Computed values

L10 TiIr, uniaxially strained by +1.6% along [110], zero transverse strain
functional: HSE06
density of states N(E) averaged over approximately E_F ± 0.2 eV: 0.591 states/eV per atom
average v_F: 5.633 10⁵ m/s
ΔE vs. the undeformed cell: 4.012 meV/atom
tension-positive uniaxial stress: 5.332 GPa

1T-ZrTe2 [P-3m1], +2% uniaxial strain along [11-20], other dimensions held
functional: PBEsol
density of states N(E) averaged over approximately E_F ± 0.2 eV: 0.314 states/eV per atom
average v_F: 4.121 10⁵ m/s

TiCo7 [Fm-3m]
functional: r2SCAN
remark: doubtful
density of states N(E) averaged over approximately E_F ± 0.2 eV: 0.502 states/eV per atom
spin polarisation of the electronic states near the Fermi level: -66.94 %
maximum spin magnetic moment on a single atom: 1.993 Bohr magnetons

Ca2LiGa3Al4 [P-4m2, #115]
functional: WC
density of states N(E) averaged over approximately E_F ± 0.2 eV: 0.232 states/eV per atom

Eu2PtCuAl4 [Amm2]
functional: PBEsol+U+SOC
density of states N(E) averaged over approximately E_F ± 0.2 eV: 0.498 states/eV per atom
maximum spin magnetic moment on a single atom: 6.706 Bohr magnetons
largest magnitude of the atomic orbital moment μ_L: 0.051 Bohr magnetons

Sn4C2TeSe [P-6m2]
functional: r2SCAN
density of states N(E) averaged over approximately E_F ± 0.2 eV: 0.379 states/eV per atom

MoPt2 [Immm, #71], +1% biaxial strain parallel to (010)
functional: MS-PBEl
density of states N(E) averaged over approximately E_F ± 0.2 eV: 0.584 states/eV per atom
average v_F: 5.511 10⁵ m/s
ΔE vs. the undeformed cell: 4.172 meV/atom
mean in-plane stress σ_∥ (positive = tensile): 4.373 GPa

Heusler TiCo2Al
functional: r²SCAN+SOC
density of states N(E) averaged over approximately E_F ± 0.2 eV: 0.296 states/eV per atom
maximum spin magnetic moment on a single atom: 0.808 Bohr magnetons
largest magnitude of the atomic orbital moment μ_L: 0.016 Bohr magnetons
measured: ordered moment 0.35 μB (for Co)